B2 MgAu (Pm-3m)
functional: PBE
electronic density of states near the Fermi level (within about 0.2 eV): 0.280 states/eV per atom
average Fermi velocity: 12.98 10⁵ m/s
Drude plasma energy ħω_p averaged over directions: 8.823 eV
direction-averaged ρλ: 8.772 10⁻¹⁶ Ω m²

ordered InP$_{0.5}$Sb$_{0.5}$ (No. 166)
functional: LDA
electronic density of states near the Fermi level (within about 0.2 eV): 0.468 states/eV per atom
average Fermi velocity: 8.177 10⁵ m/s

CaF2-type NiSi$_{2}$, uniaxially strained by -2.25% along [001], zero transverse strain
functional: PBEsol
electronic density of states near the Fermi level (within about 0.2 eV): 0.292 states/eV per atom
average Fermi velocity: 6.381 10⁵ m/s
Drude plasma energy ħω_p averaged over directions: 5.417 eV
in-plane Drude plasma frequency: 5.516 eV
Drude plasma energy ħω_p along the c axis: 5.212 eV
direction-averaged ρλ: 13.32 10⁻¹⁶ Ω m²
lab value: unstrained NiSi2 (Fm-3m): plasma energy 4.6 eV (Drude fit to optical constants); unstrained NiSi2 (Fm-3m): plasma energy 4.6 eV

CsCl-type CuY
functional: PBEsol
electronic density of states near the Fermi level (within about 0.2 eV): 0.581 states/eV per atom
average Fermi velocity: 5.833 10⁵ m/s
Drude plasma energy ħω_p averaged over directions: 5.217 eV
direction-averaged ρλ: 11.17 10⁻¹⁶ Ω m²

ordered Ta$_{0.5}$Nb$_{0.5}$Si$_{2}$ (No. 123)
functional: rev-vdW-DF2
electronic density of states near the Fermi level (within about 0.2 eV): 0.284 states/eV per atom

Cu3Au-type Cu$_{3}$Pt, under 12 GPa pressure
functional: r2SCAN
remark: doubtful
electronic density of states near the Fermi level (within about 0.2 eV): 0.427 states/eV per atom
average Fermi velocity: 5.569 10⁵ m/s

Ag (Fm-3m), +3% shear strain between [110] and [001]
functional: SCC-DFTB (tight binding)
electronic density of states near the Fermi level (within about 0.2 eV): 0.336 states/eV per atom
average Fermi velocity: 11.68 10⁵ m/s
energy relative to the unstrained structure: 0.122 meV per atom
shear stress σ$_{s}$: 0.399 GPa

ε-Ti$_{2}$N (No. 136)
functional: AM05
electronic density of states near the Fermi level (within about 0.2 eV): 0.465 states/eV per atom

B2 PdCu (Pm-3m), +1.5% biaxial strain in the (110) plane
functional: LDA
remark: doubtful
electronic density of states near the Fermi level (within about 0.2 eV): 0.682 states/eV per atom

NbVC$_{2}$ (No. 187)
functional: PBE
electronic density of states near the Fermi level (within about 0.2 eV): 0.577 states/eV per atom
average Fermi velocity: 4.444 10⁵ m/s

rock-salt LaS
functional: PBEsol
electronic density of states near the Fermi level (within about 0.2 eV): 0.549 states/eV per atom
average Fermi velocity: 7.189 10⁵ m/s
Drude plasma energy ħω_p averaged over directions: 5.861 eV
direction-averaged ρλ: 10.97 10⁻¹⁶ Ω m²

CrB-type NbB, shear strain of +2.25% between the [010] and [001] directions
functional: PBEsol
electronic density of states near the Fermi level (within about 0.2 eV): 0.236 states/eV per atom
average Fermi velocity: 5.905 10⁵ m/s
Drude plasma energy ħω_p averaged over directions: 4.879 eV
direction-averaged ρλ: 13.89 10⁻¹⁶ Ω m²
energy relative to the unstrained structure: 3.516 meV per atom
shear stress σ$_{s}$: 4.484 GPa

MgSb$_{2}$ (No. 140)
functional: LDA
electronic density of states near the Fermi level (within about 0.2 eV): 0.443 states/eV per atom

Ru
functional: WC
electronic density of states near the Fermi level (within about 0.2 eV): 0.766 states/eV per atom
average Fermi velocity: 7.013 10⁵ m/s

L12 Pt$_{3}$Y
functional: LDA
electronic density of states near the Fermi level (within about 0.2 eV): 0.692 states/eV per atom

NbTiCN (No. 123)
functional: PBEsol
electronic density of states near the Fermi level (within about 0.2 eV): 0.378 states/eV per atom
average Fermi velocity: 7.229 10⁵ m/s
isotropic shear modulus μ (Hill approximation): 210.3 GPa
E$_{Hill}$: 513.9 GPa
C$_{11}$: 566.1 GPa
C$_{12}$: 211.6 GPa
lab value: NbTiCN (alloy, Fm-3m): Young's modulus 460 GPa (sound velocity)